Calculated properties

compound & space group & theory & result & experiment \\
\hline
Ba$_{3}$Sb$_{2}$O$_{8}$ & R-3m, #166 & r2SCAN shifted to the HSE06 gap & refractive index at long wavelengths 1.85; electronic permittivity 3.41; refractive index at 589 nm 1.88; birefringence at long wavelengths 0.027; birefringence at 589 nm 0.028; Abbe number 35 & - \\
Al$_{2}$AsSe$_{4}$ & P4/nnc, #126 & r2SCAN+rVV10 shifted to the HSE06 gap & refractive index at long wavelengths 2.89; electronic permittivity 8.37; refractive index at 589 nm 3.33; birefringence at long wavelengths 0.466; birefringence at 589 nm 0.807; onset of direct absorption at 1 per μm 2.57 eV & - \\
Cu$_{2}$PdF$_{8}$ & P2$_{1}$/c, #14 & r2SCAN shifted to the HSE06 gap & refractive index at long wavelengths 1.94; electronic permittivity 3.78; refractive index at 589 nm 2.09; birefringence at long wavelengths 0.103; birefringence at 589 nm 0.156; Abbe number 6.6 & - \\
BaCu2O2 & I41/amd & r2SCAN shifted to the HSE06 gap & refractive index at long wavelengths 2.24; electronic permittivity 5.00; refractive index at 589 nm 2.37; birefringence at long wavelengths 0.025; birefringence at 589 nm 0.048; onset of direct absorption at 1 per μm 2.76 eV & - \\
C14H20BN & P21/m & r2SCAN+rVV10 shifted to the HSE06 gap & refractive index at long wavelengths 1.73; electronic permittivity 3.01; refractive index at 589 nm 1.77; birefringence at long wavelengths 0.194; birefringence at 589 nm 0.232; Abbe number 26 & - \\
C$_{8}$H$_{2}$Ni$_{2}$O$_{6}$ & R-3, #148 & r2SCAN+rVV10 shifted to the HSE06 gap & refractive index at long wavelengths 1.48; electronic permittivity 2.20; refractive index at 589 nm 1.54; birefringence at long wavelengths 0.098; birefringence at 589 nm 0.138; Abbe number 7.7 & - \\
KBi(C2O4)2·5H2O & Fdd2 & r2SCAN+rVV10 shifted to the HSE06 gap & refractive index at long wavelengths 1.64; electronic permittivity 2.70; refractive index at 589 nm 1.67; birefringence at long wavelengths 0.039; birefringence at 589 nm 0.048; Abbe number 39 & - \\
Na2Y2PaS6 & C2/m & r2SCAN+rVV10 shifted to the HSE06 gap & refractive index at long wavelengths 2.21; electronic permittivity 4.88; refractive index at 589 nm 2.49; birefringence at long wavelengths 0.197; birefringence at 589 nm 0.492; onset of direct absorption at 1 per μm 1.91 eV & - \\
gallium(III) selenide & I4$_{1}$md, #109 & r2SCAN+rVV10 shifted to the HSE06 gap & refractive index at long wavelengths 2.42; electronic permittivity 5.85; refractive index at 589 nm 2.57; birefringence at long wavelengths 0.004; birefringence at 589 nm 0.024; Abbe number 12 & Ga2Se3 (F-43m): refractive index 2.7 (Wemple-DiDomenico fit to the index from reflectance below the gap); Ga2Se3 (phase not stated): electronic permittivity 8.9 \\
Sr2Bi2O2Se3 & C2/m & r2SCAN shifted to the HSE06 gap with spin–orbit coupling & refractive index at long wavelengths 3.14; electronic permittivity 9.89; refractive index at 589 nm 3.92; birefringence at long wavelengths 1.158; birefringence at 589 nm 1.927; onset of direct absorption at 1 per μm 1.28 eV & - \\
SrSnTeO$_{6}$ & P312, #149 & r2SCAN shifted to the HSE06 gap & refractive index at long wavelengths 1.78; electronic permittivity 3.19; refractive index at 589 nm 1.81; birefringence at long wavelengths 0.048; birefringence at 589 nm 0.051; Abbe number 45 & - \\
KBa3BiO6 & R-3c & r2SCAN shifted to the HSE06 gap & refractive index at long wavelengths 1.97; electronic permittivity 3.86; refractive index at 589 nm 2.03; birefringence at long wavelengths 0.014; birefringence at 589 nm 0.019; Abbe number 21 & - \\
Rb$_{3}$NaCr$_{2}$Br$_{9}$ & P-3m1, #164 & r2SCAN+U+rVV10 shifted to the HSE06 gap & refractive index at long wavelengths 2.88; electronic permittivity 8.28; refractive index at 589 nm 1.90; birefringence at long wavelengths 1.653; birefringence at 589 nm 1.011; onset of direct absorption at 1 per μm 0.43 eV & - \\
Bi$_{3}$SCl$_{7}$ & P3m1, #156 & r2SCAN+rVV10 shifted to the HSE06 gap & refractive index at long wavelengths 2.20; electronic permittivity 4.84; refractive index at 589 nm 2.31; birefringence at long wavelengths 0.103; birefringence at 589 nm 0.121; Abbe number 15 & - \\
Rb4CaMn3F12 & Im-3m & r2SCAN+U shifted to the HSE06 gap & refractive index at long wavelengths 1.49; electronic permittivity 2.21; refractive index at 589 nm 1.50; Abbe number 83; onset of direct absorption at 1 per μm 6.70 eV; computed onset above band gap 1.35 eV & - \\
CsCdAlCl$_{6}$ & P312, #149 & r2SCAN+rVV10 shifted to the HSE06 gap & refractive index at long wavelengths 1.66; electronic permittivity 2.75; refractive index at 589 nm 1.68; birefringence at long wavelengths 0.014; birefringence at 589 nm 0.016; Abbe number 45 & - \\
Na2CeCrF8 & P-1 & r2SCAN+U shifted to the HSE06 gap & refractive index at long wavelengths 1.48; electronic permittivity 2.19; refractive index at 589 nm 1.49; birefringence at long wavelengths 0.062; birefringence at 589 nm 0.064; Abbe number 67 & - \\
ReSbOF$_{10}$ & Cmmm, #65 & r2SCAN+rVV10 shifted to the HSE06 gap & refractive index at long wavelengths 1.58; electronic permittivity 2.51; refractive index at 589 nm 1.61; birefringence at long wavelengths 0.056; birefringence at 589 nm 0.059; Abbe number 37 & - \\
rhombohedral GST124 & - & r2SCAN+rVV10 shifted to the HSE06 gap & refractive index at long wavelengths 6.36; electronic permittivity 40.4; refractive index at 589 nm 4.92; birefringence at long wavelengths 0.567; birefringence at 589 nm 1.285; onset of direct absorption at 1 per μm 0.65 eV & GeSb2Te4 (rock salt, Fm-3m): refractive index 3.6 (film, at 650 nm) \\
TaFeOsGa & F-43m & r2SCAN shifted to the HSE06 gap & refractive index at long wavelengths 4.42; electronic permittivity 19.5; refractive index at 589 nm 5.16; onset of direct absorption at 1 per μm 1.75 eV; computed onset above band gap 0.62 eV; onset of direct absorption at 10 per μm 2.14 eV & - \\
AgIr(SO4)2 & C2/m & r2SCAN shifted to the HSE06 gap & refractive index at long wavelengths 1.84; electronic permittivity 3.40; refractive index at 589 nm 1.88; birefringence at long wavelengths 0.052; birefringence at 589 nm 0.062; Abbe number 34 & - \\
RbLuMnS3 & Cmcm & r2SCAN+rVV10 shifted to the HSE06 gap & refractive index at long wavelengths 2.18; electronic permittivity 4.77; refractive index at 589 nm 2.29; birefringence at long wavelengths 0.190; birefringence at 589 nm 0.248; Abbe number 14 & - \\
Ca$_{2}$IClF$_{2}$ & P4mm, #99 & r2SCAN shifted to the HSE06 gap with spin–orbit coupling & refractive index at long wavelengths 1.83; electronic permittivity 3.36; refractive index at 589 nm 1.87; birefringence at long wavelengths 0.051; birefringence at 589 nm 0.057; Abbe number 34 & - \\
Sr2AgPuO6 & C2/m & r2SCAN shifted to the HSE06 gap & refractive index at long wavelengths 2.42; electronic permittivity 5.87; refractive index at 589 nm 3.05; birefringence at long wavelengths 0.146; birefringence at 589 nm 0.659; onset of direct absorption at 1 per μm 2.13 eV & - \\